First-principles data

MACE-MPA-0 (machine-learned potential) run on HfTiTaN3 (No. 107) finished: formation energy = -1.52 eV per atom
vdW-DF3-opt1 run on TiZrSn2As2 (No. 99) (remark: doubtful: it includes the strain energy of another functional's geometry) finished: formation energy = -0.44 eV per atom
MS0 run on MgLaCu (No. 129) finished: formation energy = -0.13 eV per atom
PBEsol+D3 run on AlB2P2As (No. 44) (remark: doubtful: it includes the strain energy of another functional's geometry) finished: formation energy = -0.20 eV per atom
MS2 run on VCr2 (No. 139) (remark: doubtful: it includes the strain energy of another functional's geometry) finished: formation energy = 0.00 eV per atom
r2SCAN run on GaB3Sb3As (Pmm2) finished: formation energy = 0.19 eV per atom
r2SCAN run on kesterite Cu2ZnSnSe4 (I-4) finished: formation energy = -0.47 eV per atom [lab value: formation enthalpy -392 kJ/mol (calorimetry of direct synthesis from the elements)]
PET-MAD-S 1.6 (machine-learned potential) run on ZrTiSi (No. 189) finished: formation energy = -0.84 eV per atom
PBEsol+D3(BJ) run on SrBaNH (No. 160) finished: formation energy = -0.71 eV per atom
LDA run on BaMgZnSe3 (Cmcm) finished: formation energy = -1.40 eV per atom
PBEsol run on K2YBiSe3S (No. 6) finished: formation energy = -1.31 eV per atom
r2SCAN run on Sc2AgF8 (No. 12) finished: formation energy = -3.35 eV per atom
r2SCAN run on Zn4Sn2TeSe5 (No. 12) finished: formation energy = -0.43 eV per atom
r²SCAN-L run on TiVC (No. 109) finished: formation energy = -0.59 eV per atom
revTPSS run on TiNbCN (No. 164) (remark: doubtful: it includes the strain energy of another functional's geometry) finished: formation energy = -0.94 eV per atom
RPA@PBEsol run on CoAl4 (No. 166) (remark: doubtful: it includes the strain energy of another functional's geometry) finished: formation energy = -0.08 eV per atom [lab value: CoAl4 (γ): formation enthalpy -161 kJ/mol]
PBEsol run on HgAsP (R3m) finished: formation energy = 0.09 eV per atom
PBEsol run on ScRh2Pt (No. 123) finished: formation energy = -0.77 eV per atom
r2SCAN run on Ba2Ag5BiSe3S3 (Cm) finished: formation energy = -0.87 eV per atom
LDA run on Sc2ZrPd3 (No. 123) finished: formation energy = -0.81 eV per atom
WC run on ordered Ba0.5Sr0.5Mg2 (No. 216) finished: formation energy = -0.16 eV per atom
PET-OMAD-S (machine-learned potential) run on TiTaCu2 (No. 225) finished: formation energy = 0.09 eV per atom
PBEsol run on TiIrRhCu (No. 47) finished: formation energy = -0.53 eV per atom
MS1 run on Zr2Ti2SiGe (No. 74) (remark: doubtful: it includes the strain energy of another functional's geometry) finished: formation energy = -0.76 eV per atom
rev-vdW-DF2 run on AgGaGe5 (P4/mmm) (remark: doubtful: it includes the strain energy of another functional's geometry) finished: formation energy = 0.22 eV per atom
optB86b-vdW run on ScSn2 (No. 63) (remark: doubtful: it includes the strain energy of another functional's geometry) finished: formation energy = -0.54 eV per atom
MACE-MPA-0 (machine-learned potential) run on MgRuPb2O6 (No. 12) finished: formation energy = -1.50 eV per atom
r2SCAN run on ordered Hf0.75Ti0.25S2 (No. 166) finished: formation energy = -1.74 eV per atom
PET-OMat-S (machine-learned potential) run on AgInSn (No. 26) finished: formation energy = 0.00 eV per atom
BEEF-vdW run on In2Al4P3Sb3 (No. 156) finished: formation energy = -0.23 eV per atom
TPSS run on Mo4WRu (No. 123) finished: formation energy = 0.11 eV per atom
HSE06 run on Zn5SSe2Te2 (R3m) finished: formation energy = -0.42 eV per atom